At the DFT (r2SCAN) level, Na3In2(PO4)3 (space group C2/c) shows a net magnetic moment μ of 0.00 μ_B/atom.

According to our DFT code (r²SCAN), Si, doped with 10^19.15 cm⁻³ Ga, grown at 1200 °C with 10^−3.5 bar of hydrogen, annealed at 400 °C has a log10 of the hole concentration in cm⁻³ of 19.15, a log₁₀ of the solubility C_sol in cm⁻³ of 20.51 and a supersaturation expressed as a chemical potential difference of -0.583 eV.

At the DFT code (PBEsol) level, Si: silicon with 4 O added and 1 Si removed, structure 69026a shows a total energy change from the initial state of -0.26 eV.

At the DFT code (PBEsol) level, SiO2: α-quartz with 1 B and 2 N added, and 1 O and 1 Si removed, structure a9fe6a shows a total energy change from the initial state of -1.74 eV.

At the hybrid DFT (HSE06) level, Y2O2Te (space group I4/mmm) shows a ΔH_f of -3.14 eV per atom.

At the DFT (r2SCAN) level, Rh2PbSb (space group P-6m2) shows a ΔH_f of -0.34 eV per atom.

According to DFT (r2SCAN), Ti2RhGa8 (space group #123) has a ΔH_f of -0.40 eV per atom.

Measurements on AgTcO4 (I41/a) find a volume of 13.84 Å³/atom (100 K, diffraction). According to DFT (r2SCAN), scheelite-type silver pertechnetate has a mean atomic volume of 13.5 Å³ per atom.

According to DFT (r2SCAN), Lu3Pt (space group #62) (remark: the magnetic order is undecided) has a net magnetic moment μ of 0.06 μ_B/atom.

At the DFT (r2SCAN) level, Zr9Ni11 (space group #87) shows a net magnetic moment μ of 0.00 μ_B/atom.

In experiments on ZrNi2 (Fd-3m), the volume is 13.78 Å³/atom (diffraction). At the DFT (r2SCAN) level, ZrNi2 (space group #227) shows a mean atomic volume of 13.8 Å³ per atom.

At the HSE06, with the vacuum from r²SCAN+rVV10 level, the (111) face of indium oxyfluoride (space group #57) shows a HSE06 ionization potential of the most stable surface of 7.33 eV and an EA (HSE06) of 4.51 eV.

According to hybrid DFT (HSE06), LaTeF (space group P63/mmc) has a calculated band gap E_g of 1.65 eV.

According to DFT-PBEsol, an O self-interstitial in tribarium silicate (space group #140) has an E_bind (single O interstitial) of 0.33 eV, a volume occupied by a single inserted O atom of 13.1 Å3 and a ΔM_tot of the cell on adding one O atom of 0.00 μB.

According to DFT (r2SCAN), K3GdO3 (space group C2/m) has a density of 3.52 g cm⁻³, a decomposition energy ΔE_d (compound minus competing phases) of 107 meV atom⁻¹ and a cohesive energy of 4.22 eV per atom.

According to DFT (r2SCAN), Y3ThP4 (space group I4/mmm) has a density of 5.48 g cm⁻³, a decomposition energy ΔE_d (compound minus competing phases) of 4 meV atom⁻¹, a cohesive energy of 5.83 eV per atom and a N(E_F) of 0.22 per eV per atom.

According to hybrid DFT (HSE06), ScGaO3 (space group #148) has a calculated direct band gap of 6.29 eV.

At the DFT-PBE level, ScMg3 (space group #217) shows a ΔH_f of 0.00 eV per atom.

According to DFT (r2SCAN), DyCoRu2B2 (space group #65) (remark: 4f moments left out; the magnetic order is undecided) has a net magnetic moment μ of 0.17 μ_B/atom.

Experimentally, ThNi (Pnma) has a volume of 21.84 Å³/atom (diffraction). At the DFT (r2SCAN) level, ThNi (space group #62) shows a mean atomic volume of 21.4 Å³ per atom.

At the r²SCAN+rVV10 level, SrMg2Bi2 (space group #164) shows a density of 5.82 g cm⁻³, a decomposition energy ΔE_d (compound minus competing phases) of -105 meV atom⁻¹ and a cohesive energy of 2.89 eV per atom.

According to DFT (r2SCAN), Zr2HgBiN (space group #164) has a mean atomic volume of 20.3 Å³ per atom.

At the r²SCAN+rVV10 level, the (110) surface of zinc-blende ZnS (space group F-43m) shows a surface energy of 0.69 J/m².

At the VASP (mBJ) level, a 0.7 µm layer of doped (1 × 10¹⁵/cm³) Al3InAsP3 (remark: an upper limit) shows a tunneling current density at breakdown (log10) of -20 A/cm².

At the RPBE level, the (210) surface of YbPtGa (space group Pnma) shows a RPBE activation energy for CO* dissociation of 2.20 eV, a dissociative adsorption barrier of gas-phase CO (RPBE) of 1.33 eV, a DFT-RPBE energy of side-by-side CO dissociation products of 0.19 eV, a DFT-RPBE transition state energy for dissociative chemisorption of CO of 1.33 eV and a ΔE_ads of undissociated CO at the RPBE level of -0.88 eV.

At the DFT-PBE level, Pd(100) exposed to Ag at a flux of 0.01 ML/s at 252 K shows an activation barrier for downward interlayer transport of 0.468 eV.

At the VASP (PBEsol) level, GaSe containing 10^18 Cd atoms/cm³, grown at 600 °C and anion richness 1 (0 = anion-poor, 1 = anion-rich) (remark: in holes, at the solubility limit) shows a base-10 logarithm of the doping limit per cm³ of 17.24.

At the DFT (r2SCAN) level, KVO2(TeO3) (space group Pna21) shows a ΔH_f of -1.99 eV per atom.

According to HSE06+D3, BeGa2Se4 (space group P-42m) has a mean atomic volume of 21.2 Å³ per atom.

When CrO3 (Ama2) is measured, the volume is 14.71 Å³/atom (diffraction). According to DFT (r2SCAN), chromium(VI) oxide (space group #40) has a mean atomic volume of 14.7 Å³ per atom.

According to DFT (r2SCAN), BaLa2Al2Si2 (space group #71) has a calculated band gap E_g of 0.00 eV.

When ZrW2 (Fd-3m) is measured, the volume is 18.36 Å³/atom (diffraction). According to DFT-PBE, C15 ZrW2 has a mean atomic volume of 18.7 Å³ per atom.